Simulation summary

We ran DFT-PBEsol on RuCoSnAl (#99) (+1% biaxial strain in the (001) plane) and found that its theoretical band gap is 0.0 eV.
We ran DFT-PBEsol on GaP and found that its theoretical band gap is 1.6 eV. In experiments on GaP (F-43m), the band gap is 2.34 eV (zinc blende, 10 K).
We ran HSE06@PBE on TaIrO₄ (#14) (at 20 GPa) and found that its theoretical band gap is 1.7 eV.
When WO3 (P4/nmm) is calculated with BLYP, the theoretical band gap is 0.4 eV. As measured, WO3 (phase not stated) has a band gap of 2.6 eV (direct).
When Zn₂STe (#160) is calculated with DFT (LDA), the theoretical band gap is 0.2 eV. Experiment gives ZnS0.5Te0.5 (alloy) a band gap of 2.36 eV.
We ran PBE+D3(BJ) on BaI2 (P-3m1) and found that its theoretical band gap is 3.5 eV.
We ran LAK on Ge₂Sn₂S₂TeSe (#25) (remark: doubtful: so small a gap may close between the k-points) and found that its theoretical band gap is 0.0 eV.
We ran DFT-r2SCAN on As2Sb2SeTe5 (Pm) (+0.5% biaxial strain in the (001) plane) (remark: doubtful: the k-points may have missed a band edge, or a crossing of bands) and found that its theoretical band gap is 0.2 eV.
When HfZrRu₂O₈ (#21) is calculated with DFT-PBEsol (remark: not the ground state), the theoretical band gap is 0.0 eV.
We ran PBE0@PBE on HfPtS₂Se₂ (#156) (+2% uniaxial strain along [1-100], other dimensions held) (remark: doubtful: the step to a band edge, which was taken from another method's bands, may not hold here) and found that its theoretical band gap is 1.9 eV.
When 10H-SiC (#156) is calculated with DFT-r2SCAN, the theoretical band gap is 2.4 eV. When SiC (hexagonal, P63mc) is measured, the band gap is 3.26 eV.
We ran DFT-HSE06 on LaSc2LuO6 (R32) and found that its theoretical band gap is 5.4 eV.
We ran DFT-PBE on Ti2V2Si3Ge (Pm) (-2% uniaxial strain along [010]) and found that its theoretical band gap is 0.0 eV.
We ran HSE06@PBE on Cs₄ZnCl₆ (#229) (-1.5% uniaxial strain along [001]) and found that its theoretical band gap is 5.3 eV.
When chalcopyrite CuInSe2 (I-42d) is calculated with SCAN, the theoretical band gap is 0.0 eV. Measurements on it find a band gap of 1.04 eV (chalcopyrite).
When KAgPdBr₄ (#47) is calculated with PBE0@PBE, the theoretical band gap is 2.8 eV.
When Ga₂TeSe (#187) (at 4 GPa) is calculated with HSE06@PBE (remark: doubtful: the step to a band edge, which was taken from another method's bands, may not hold here), the theoretical band gap is 0.8 eV. In the lab, GaTe0.5Se0.5 (alloy, monoclinic, C2/m) shows a band gap of 1.8 eV (nanostructure, photoluminescence).
We ran PBE+rVV10L on HfSnSe₄ (#123) (on the lattice of HfVSe4) and found that its theoretical band gap is 0.0 eV.
We ran WC on Li₂AgF₃ (#193) and found that its theoretical band gap is 1.6 eV.
When Cs2SnI6 (Fm-3m) is calculated with DFT-HSE06, the theoretical band gap is 0.7 eV.
We ran DFT-PBEsol on Li₆CoPb₂ (#189) and found that its theoretical band gap is 0.0 eV.
When Al4Mn (R-3m) (at 4.5 GPa) is calculated with DFT (LDA), the theoretical band gap is 0.0 eV.
We ran HSE06@PBE on a two-dimensional structure of BiGe₂SbS₅ and found that its theoretical band gap is 1.1 eV.
When a two-dimensional structure of WMoO₆ (+1.5% uniaxial strain along a shortest lattice vector) is calculated with DFT-HSE06, the theoretical band gap is 2.3 eV.
When CrNbSe₄ (#65) (on the lattice of CrNbS4) is calculated with DFT-PBEsol, the theoretical band gap is 0.0 eV.
We ran TPSS on K₂AgVSe₄ (#70) and found that its theoretical band gap is 1.1 eV.
When GeSiO4 (P1) (P1 order with 50% unlike pairs) is calculated with PBEsol+D3(BJ), the theoretical band gap is 4.0 eV.
We ran DFT-r2SCAN on Cs₂HgI₄ (#4) and found that its theoretical band gap is 2.5 eV.
When Ge₅Si₃ (#8) (+4.5% uniaxial strain along [100]) is calculated with GFN1-xTB (tight binding), the theoretical band gap is 0.0 eV.
When ThTe₂ (#62) is calculated with DFT-HSE06, the theoretical band gap is 0.6 eV.
When Li₂Co₃TaO₈ (#166) is calculated with GLLB-SC, the theoretical band gap is 2.4 eV.
When Ga₂Al₂Sb₃As (#5) is calculated with HSE06@PBE, the theoretical band gap is 0.9 eV.